DFT results

orthorhombic BGaO₄Pb (space group Pnma) was studied in GW (G0W0 from r2SCAN), where its theoretical widest gap near the Fermi level equals 4.539 eV and its theoretical gap between filled and empty levels equals 4.539 eV.

In experiments on undoped RuSi (P213), the band gap is 0.31 eV (activated resistivity). S substituting for Ru in FeSi-type RuSi (space group P213) (1 in 16) was studied in SCAN+rVV10, where its theoretical widest gap near the Fermi level equals 0.273 eV and its theoretical gap between filled and empty levels equals 0.000 eV.

Within HSE06, Br incorporated on the Cl sublattice in tetragonal Cl₂Cu₂O₅Te₂ (space group P4̄) (1/8 substitution) (remark: not the ground state; doubtful) is found to have a theoretical widest gap near the Fermi level of 2.962 eV.

Measurements on SeZn (P63mc) find a band gap of 2.8 eV (wurtzite, 0 K, direct). Within HISS, hexagonal SeZn is found to have a theoretical widest gap near the Fermi level of 2.958 eV and a theoretical gap between filled and empty levels of 2.958 eV.